DFT results

When HfPdSi4 (space group #38) (at 4 GPa) is calculated with BLYP, the calculated VBM–CBM gap is 0.00 eV. We ran DFT (PBEsol) on layered perovskite KLaTiO4 (at 2.5 GPa) and found that its V/N is 13.7 Å^3/atom. In the lab, KLaTiO4 (P4/nmm) at ambient pressure shows a volume of 14.20 Å³/atom (298 K, diffraction). We ran MACE-MPA-0 (machine-learned potential) on ordered SrZr0.5Ti0.5O3 (space group #123) and found that its elastic stiffness c44 is 82.95 GPa. We ran DFT (PBE) on HgPbSe2 (space group #156) and found that its ΔHf is -0.29 eV per atom. We ran GFN1-xTB (tight binding) on ordered Sn0.2Si0.8C (space group #119) and found that its directionally averaged hole effective mass (harmonic mean) is 0.791 m_0, its VRH shear modulus G is 119.7 GPa, its Young's modulus (Voigt–Reuss–Hill average) is 298.4 GPa, its elastic stiffness c11 is 409.0 GPa and its elastic stiffness c12 is 57.39 GPa. We ran HSE06 hybrid DFT on ZrPdSn (space group #216) (-1.5% biaxial strain in the (111) plane) and found that its calculated min. direct gap is 1.330 eV. When AuCu2Sn (space group #59) is calculated with DFT (PBEsol), the density of states within about 0.2 eV of the Fermi energy is 0.255 states/eV per atom. When Mg4AuBi2Sb3 (space group #6) is calculated with DFT (PBE) (remark: doubtful), the density of states within about 0.2 eV of the Fermi energy is 0.090 states/eV per atom. We ran PBE+D3(BJ) on SbVS4 (space group #194) and found that its density of states within about 0.4 eV of the Fermi energy is 0.577 states/eV per atom, its spin polarization ratio near the Fermi energy is 43.23 % and its highest spin magnetic moment among all atomic sites is 1.003 μB. When CoPtGeSi (space group #31) is calculated with r2SCAN meta-GGA, the V/N is 14.0 Å^3/atom. When ordered Si0.5Ge0.5 (space group #187) (at 0.5 GPa) is calculated with GFN1-xTB (tight binding), the V/N is 22.9 Å^3/atom. We ran SevenNet-l3i5 (machine-learned potential) on LiOH (space group R3m) (-1.5% uniaxial strain along [0001]) and found that its V/N is 8.1 Å^3/atom. Measurements on unstrained LiOH (P4/nmm) find a volume of 9.08 Å³/atom (diffraction).